Simulation summary

Formula & Symmetry & System & measured & Method & Remark & Result \\
\hline
monoclinic K$_{2}$RuOs$_{3}$O$_{12}$ & C2, No. 5 & - & - & HSE06 & - & theoretical direct band gap 0.32 eV \\
orthorhombic CeBr$_{3}$ & Cmcm, No. 63 & - & - & HSE06 & - & theoretical direct band gap 3.95 eV \\
tetragonal Cu$_{2}$CdO$_{4}$ & I4$_{1}$/a, No. 88 & - & - & GW (G0W0@r2SCAN) & - & theoretical direct band gap 1.19 eV; theoretical electronic band gap E$_{g}$ with SOC included 1.19 eV; theoretical min. direct gap (incl. SOC) 1.19 eV \\
tetragonal FeGa$_{3}$ & P4$_{2}$/mnm, No. 136 & structure relaxed at the r²SCAN level & - & G0W0@r2SCAN, plus r2SCAN's shift by spin-orbit coupling & - & theoretical direct band gap 0.83 eV \\
monoclinic Ag$_{2}$In$_{2}$SeS$_{3}$ & C2, No. 5 & - & - & GW (G0W0@r2SCAN) & - & theoretical direct band gap 1.56 eV; theoretical electronic band gap E$_{g}$ with SOC included 1.55 eV; theoretical min. direct gap (incl. SOC) 1.55 eV \\
tetragonal Cu$_{2}$InGaTe$_{4}$ & I-4, No. 82 & - & Cu2InGaTe4 (alloy, I-42d): band gap 1.27 eV (film, optical absorption) & GW (G0W0@r2SCAN) & - & theoretical direct band gap 1.20 eV; theoretical electronic band gap E$_{g}$ with SOC included 1.01 eV; theoretical min. direct gap (incl. SOC) 1.01 eV \\
tetragonal CeAcPa$_{2}$O$_{8}$ & I-4m2, No. 119 & - & - & HSE06 & - & theoretical direct band gap 1.80 eV \\
CaV2O6 & C2/m & on the r2SCAN structure & - & G0W0@HSE06 & - & theoretical direct band gap 5.43 eV \\
LaLuO3 & Pnma & - & optical gap 5.6 eV (at an unstated temperature, on a single crystal) & GW (G0W0@r2SCAN) & - & theoretical direct band gap 6.92 eV; theoretical electronic band gap E$_{g}$ with SOC included 6.68 eV; theoretical min. direct gap (incl. SOC) 6.70 eV \\
tetragonal CuInTe$_{2}$ & I-42d, No. 122 & geometry optimized at the r²SCAN+rVV10 level & band gap 0.95 eV & G0W0@r2SCAN, plus r2SCAN's shift by spin-orbit coupling & - & theoretical direct band gap 0.78 eV \\
cubic Tb$_{3}$Cu$_{3}$Sb$_{4}$ & I-43d, No. 220 & - & - & GW (G0W0@r2SCAN) & 4f levels left out & theoretical direct band gap 0.66 eV \\
orthorhombic Ag$_{3}$AsS$_{4}$ & Pmn2$_{1}$, No. 31 & - & - & GW (G0W0@r2SCAN) & - & theoretical direct band gap 1.75 eV; theoretical electronic band gap E$_{g}$ with SOC included 1.74 eV; theoretical min. direct gap (incl. SOC) 1.74 eV \\
orthorhombic K$_{2}$PtAs$_{2}$ & Cmcm, No. 63 & - & - & GW (G0W0@HSE06) & - & theoretical direct band gap 1.16 eV; theoretical electronic band gap E$_{g}$ with SOC included 1.17 eV; theoretical min. direct gap (incl. SOC) 1.19 eV \\
ilmenite-type MgTiO$_{3}$ & - & structure relaxed at the r²SCAN level & band gap 3.7 eV (geikielite) & G0W0@HSE06 & - & theoretical direct band gap 6.16 eV \\
BaAgP & P63/mmc & - & - & GW (G0W0@r2SCAN) & - & theoretical direct band gap 1.21 eV; theoretical electronic band gap E$_{g}$ with SOC included 0.88 eV; theoretical min. direct gap (incl. SOC) 1.20 eV \\
arsenopyrite-type RhP2 & P21/c & - & optical gap 1.0 eV (300 K, direct, approximate) & GW (G0W0@r2SCAN) & - & theoretical direct band gap 1.05 eV; theoretical electronic band gap E$_{g}$ with SOC included 0.73 eV; theoretical min. direct gap (incl. SOC) 1.05 eV \\